Calculated properties

DFT (PBEsol) run on Fe2Pt2Ni5 (C2/m) finished: volume = 11.8 Å³/atom
DFT (LDA) run on CoCuInBi (Pmn21, #31) finished: volume = 16.9 Å³/atom
DFT (PBEsol) run on CdSe (P42/mnm, #136) finished: volume = 29.6 Å³/atom; vs measured: CdSe (P63mc): volume 28.05 Å³/atom (diffraction)
DFT (PBEsol) run on MoNi2 (Cmcm, #63) finished: volume = 11.9 Å³/atom
MACE-MPA-0 (machine-learned potential) run on Sc4Rh5In (P4/mmm, #123) finished: volume = 16.8 Å³/atom
PET-OMAD-S (machine-learned potential) run on Ba4Mg4Ag4AlGa3 (R3m, #160) finished: volume = 27.8 Å³/atom
MACE-MPA-0 (machine-learned potential) run on Cs2AgAuBr2Cl4 (Fmmm, #69) finished: volume = 33.7 Å³/atom
PET-OMat-S (machine-learned potential) run on Sr2AgCuBi2 (Amm2, #38) finished: volume = 29.7 Å³/atom
EAM (force field) run on Pt5Ag (Pm, #6) finished: volume = 15.2 Å³/atom
DFT (r2SCAN) run on Hf2Ti4In3 (C2/m, #12) finished: volume = 19.6 Å³/atom
DFT (PBEsol) run on Ca2HfIr3 (P63/mmc) finished: volume = 18.8 Å³/atom
r2SCAN+SOC run on CuAu3Li16 (I4/m, #87) finished: volume = 15.8 Å³/atom